Computed values

[HSE06] Ba2Sc2Au2Te3Se3 (Pm): ρ = 6.605 g/cm^3, avg. NN distance rNN = 2.825 angstrom, cell length a = 8.731 angstrom, unit-cell edge length b = 4.243 angstrom, unit cell dimension c = 9.776 angstrom, lattice angle β of the conventional cell = 106.9 deg
[HSE06] HgCd5Mg4Te10 (No. 21): ρ = 5.112 g/cm^3, avg. NN distance rNN = 2.815 angstrom, cell length a = 6.533 angstrom, unit-cell edge length b = 32.51 angstrom, unit cell dimension c = 6.533 angstrom, mean bond length at the Cd site for 4-fold coordination = 2.840 angstrom
[r²SCAN] ZnMg3N (No. 221): ρ = 3.294 g/cm^3, avg. NN distance rNN = 2.301 angstrom, cell length a = 4.250 angstrom, mean bond length at the Mg site for 2-fold coordination = 2.125 angstrom
[r²SCAN] RuFeSrO6 (No. 149): ρ = 4.767 g/cm^3, avg. NN distance rNN = 1.940 angstrom, cell length a = 5.022 angstrom, unit cell dimension c = 5.431 angstrom, mean bond length at the Ru site for 6-fold coordination = 1.944 angstrom, mean bond length at the Fe site for 6-fold coordination = 1.859 angstrom
[GGA-PBEsol] B4As3P (No. 215): ρ = 4.744 g/cm^3, avg. NN distance rNN = 2.013 angstrom, cell length a = 4.712 angstrom, mean bond length at the P site for 4-fold coordination = 1.985 angstrom, mean bond length at the As site for 4-fold coordination = 2.060 angstrom
[HSE06] BaN3Br (No. 11): ρ = 4.103 g/cm^3, avg. NN distance rNN = 1.946 angstrom, cell length a = 5.715 angstrom, unit-cell edge length b = 4.580 angstrom, unit cell dimension c = 8.163 angstrom, lattice angle β of the conventional cell = 100.9 deg
[r²SCAN] PtNbGe (No. 62): ρ = 12.46 g/cm^3, avg. NN distance rNN = 2.526 angstrom, cell length a = 6.523 angstrom, unit-cell edge length b = 3.905 angstrom, unit cell dimension c = 7.551 angstrom, mean bond length at the Nb site for 15-fold coordination = 3.028 angstrom; vs observed: a = 6.447, b = 3.927, c = 7.502 Å (powder XRD, on the paper's own axes)
[r²SCAN] Sr2Te3Se (No. 1): ρ = 5.021 g/cm^3, avg. NN distance rNN = 2.989 angstrom, mean nearest-neighbor distance dNN(Se) = 2.850 angstrom, mean nearest-neighbor distance dNN(Te) = 2.838 angstrom
[HSE06] SrCa3Se4 (Imma): ρ = 3.958 g/cm^3, avg. NN distance rNN = 2.974 angstrom, cell length a = 6.041 angstrom, unit-cell edge length b = 6.041 angstrom, unit cell dimension c = 24.09 angstrom, mean bond length at the Sr site for 6-fold coordination = 3.046 angstrom
[r²SCAN] Sn2FeZr4Hf2 (No. 38): ρ = 8.867 g/cm^3, avg. NN distance rNN = 2.815 angstrom, cell length a = 3.416 angstrom, unit-cell edge length b = 13.87 angstrom, unit cell dimension c = 8.028 angstrom, mean bond length at the Zr site for 2-fold coordination = 2.688 angstrom
[HSE06] Al4CdSbAsP2Se (No. 6): ρ = 3.867 g/cm^3, avg. NN distance rNN = 2.436 angstrom, cell length a = 7.035 angstrom, unit-cell edge length b = 4.057 angstrom, unit cell dimension c = 16.95 angstrom, lattice angle β of the conventional cell = 97.92 deg
[GGA-PBEsol] PdNiCo10Mn8 (No. 139): ρ = 8.887 g/cm^3, avg. NN distance rNN = 2.415 angstrom, cell length a = 3.952 angstrom, unit cell dimension c = 28.56 angstrom, mean bond length at the Ni site for 8-fold coordination = 2.539 angstrom, mean bond length at the Pd site for 8-fold coordination = 2.539 angstrom
[r²SCAN] Os2W5CrS8 (No. 1): ρ = 10.59 g/cm^3, avg. NN distance rNN = 2.342 angstrom, cell length a = 6.308 angstrom, unit-cell edge length b = 6.382 angstrom, unit cell dimension c = 6.437 angstrom, mean bond length at the W site for 5-fold coordination = 2.477 angstrom
[HSE06+D3] AlIn4GaSe6 (Cm): ρ = 5.016 g/cm^3, avg. NN distance rNN = 2.543 angstrom, cell length a = 20.48 angstrom, unit-cell edge length b = 3.929 angstrom, unit cell dimension c = 8.795 angstrom, lattice angle β of the conventional cell = 105.6 deg
[r²SCAN] RuCo2Ir12 (No. 87): ρ = 20.16 g/cm^3, avg. NN distance rNN = 2.680 angstrom, cell length a = 6.027 angstrom, unit cell dimension c = 11.46 angstrom, mean bond length at the Co site for 12-fold coordination = 2.691 angstrom, mean bond length at the Ru site for 12-fold coordination = 2.698 angstrom
[r²SCAN] GaAl3Ba6Ge2Si2 (No. 1): ρ = 4.420 g/cm^3, avg. NN distance rNN = 2.957 angstrom, cell length a = 6.709 angstrom, unit-cell edge length b = 6.709 angstrom, unit cell dimension c = 10.51 angstrom, mean bond length at the Al site for 3-fold coordination = 2.562 angstrom